Ca8N5 (F-43m, #216)
functional: r2SCAN
calculated density: 2.45 g/cm3
energy relative to competing phases: 45 meV atom⁻¹
crystal binding energy relative to isolated atoms: 4.02 eV atom⁻¹

Hf2Zr3SnSb3 (Cmcm)
functional: r²SCAN+rVV10
magnetization M: 0.00 μ_B/atom

NaLiHgS2 (P3m1, #156)
functional: r2SCAN
volume: 20.7 Å3/atom

CdAs (P21/c, #14)
functional: r²SCAN+rVV10
volume: 24.9 Å3/atom

Rb2NiFeO4 (P2221, #17)
functional: r²SCAN+U
E_form: -1.48 eV atom⁻¹

CsYS2 (R3m)
functional: HSE06
computed minimum direct energy gap: 3.80 eV
calculated density: 4.07 g/cm3

Ni2VO4F (I41/amd, #141)
functional: r²SCAN+U
maximal altermagnetic spin-splitting energy: 0.38 eV
average altermagnetic spin splitting: 0.079 eV
energy gain of the most stable altermagnetic configuration over the lowest non-altermagnetic one: 6.6 meV per magnetic atom

CuMn2O4 (I41/amd)
functional: r2SCAN
volume: 10.2 Å3/atom
expt.: CuMn2O4 (Fd-3m): volume = 10.25 Å³/atom (diffraction)